Li2HfN2 (space group P-3m1) by Boltzmann equation in r2SCAN → off-diagonal share of the lattice thermal conductivity at 300 K from r2SCAN Boltzmann transport 2.39 %, lattice thermal conductivity anisotropy ratio κ_max/κ_min at 300 K (BTE, r2SCAN) 2.39, lattice contribution to the thermal conductivity along the least conducting axis at 300 K, calculated by solving the BTE with the r²SCAN functional 6.81 W/m-K, r2SCAN average phonon linewidth-to-frequency ratio at 300 K 1.9 %, r2SCAN direction-averaged lattice thermal conductivity κ_L at 300 K 13.11 W/m-K
CaGeO3 perovskite (space group Pnma) by r²SCAN → κ_lat along the a axis at 300 K from the phonon Boltzmann equation in r2SCAN 8.83 W/m-K, b-axis κ_l at T = 300 K obtained by solving the BTE with the r²SCAN functional 9.25 W/m-K, lattice thermal conductivity along the c axis at 300 K (BTE, r2SCAN) 8.36 W/m-K, phonon mean free path at 50% cumulative lattice thermal conductivity at 300 K (BTE, r2SCAN) 31.4 nm, average lattice thermal conductivity κ_L at 300 K without isotope scattering (Boltzmann transport equation, r2SCAN) 8.91 W/m-K, fractional four-phonon contribution to the inverse lifetime of heat-carrying phonons at 300 K from Boltzmann transport theory at the r2SCAN level 6.9 %
tetragonal MgGa₂PbAs₄ (space group I-42m), (102) surface plane by r2SCAN+rVV10 → surface energy 0.74 J m-2
Li2SnTeO6 (space group Pnn2) by r2SCAN+rVV10 → V/N 10.8 A^3/atom [measured: volume 10.89 Å³/atom (diffraction)]